{"formula": "cristobalite-type BPO4", "sg": "I-4", "measured": "volume 10.38 Å³/atom (diffraction)", "xc": "MACE-MPA-0 (machine-learned potential)", "mean atomic volume [Å³ per atom]": 11}
{"formula": "rhombohedral Fe2S3 (iron(III) sulfide)", "sg": "R-3c, no. 167", "case": "-0.8% (0001) biaxial strain", "xc": "DFT (PBE)", "energy relative to the unstrained structure [meV atom⁻¹]": 1.778, "⟨σ∥⟩ (tension positive) [GPa]": -2.314}
{"formula": "Cs2CrCl4", "sg": "I4/mmm", "xc": "DFT (PBEsol)", "mean atomic volume [Å³ per atom]": 30}
{"formula": "Al2Ge2Se2S3", "sg": "P3m1", "xc": "rev-vdW-DF2", "remark": "doubtful: the result may have an error that comes from the set-up or the analysis", "mean first-shell distance ⟨R⟩ for the Al site [Å]": 2.502}